First-principles data

AlGaSe5 (I-4) by r2SCAN+D3(BJ)-ATM -> maximum zone-centre vibrational frequency of the computational cell 386.1 cm⁻¹
A15 Mo3Sn (Pm-3n), +1.6% biaxial strain in the (110) plane by HISS -> DOS near E_F (about ±0.2 eV) 0.474 states/eV per atom, E_strain 11.29 meV per atom, average in-plane stress (σ_xx + σ_yy)/2 (tensile > 0) 6.839 GPa
Mg₂V₂O₇ (magnesium pyrovanadate) (C2/m, #12) by DFT (PBEsol) (remark: doubtful: two programs disagree under PBEsol) -> static relative permittivity 47 [experiment: Mg2V2O7 (P-1): static permittivity 10.5 (polycrystal, microwave dielectric measurement)]
Ba2Ag2Bi2SeS5 (Pm) by DFT (PBEsol) -> G_VRH 23.08 GPa, VRH Young's modulus 59.14 GPa, maximum zone-centre vibrational frequency of the computational cell 251.0 cm⁻¹, mixing energy relative to BaAgBiSe₃ and BaAgBiS₃ in the P21/m structure 3.317 meV per atom, Poisson's ratio ν_H in the Hill approximation 0.281, longitudinal sound velocity v_l (polycrystalline) 3.506 km s⁻¹
LaBa₃O₄ (C2/m, #12), (001) in-plane biaxial strain of -3% by DFT (LDA) -> DOS near E_F (about ±0.2 eV) 0.225 states/eV per atom
TiHfSi (P4/nmm, #129) by hybrid DFT (HSE06) -> DOS near E_F (about ±0.2 eV) 0.655 states/eV per atom
V2GeO (R3m) by MACE-MPA-0 (machine-learned potential) (remark: doubtful: it relaxed to a cell whose proportions differ from the given one's by over 8%; without LO-TO splitting) -> top zone-centre optical mode 280 cm⁻¹
AlGa₃N₂As₂ (R3m, #160) by MS-B86bl (remark: doubtful: it includes the strain energy of another functional's geometry) -> formation energy per atom -0.1 eV atom⁻¹